DFT results

Within optB88-vdW, TaTe4 (tantalum tetratelluride) in P4/mcc is found to have a cell volume per atom of 31 Å³ per atom. In experiments on TaTe4 (P4cc), the volume is 28.89 Å³/atom (diffraction).

Mg2NiN2 in C2/m was studied in SevenNet-l3i5 (machine-learned potential), where its cell volume per atom equals 12 Å³ per atom.

Hg4CdS3Se2 in I4mm was studied in PBEsol, where its cell volume per atom equals 21 Å³ per atom.

Within HSE12s, Cu2ZnSnS4 in I-4 (+3% uniaxial strain along [001]) is found to have a cell volume per atom of 20 Å³ per atom. Experimentally, unstrained Cu2ZnSnS4 (I-4) has a volume of 20.02 Å³/atom (293 K, diffraction).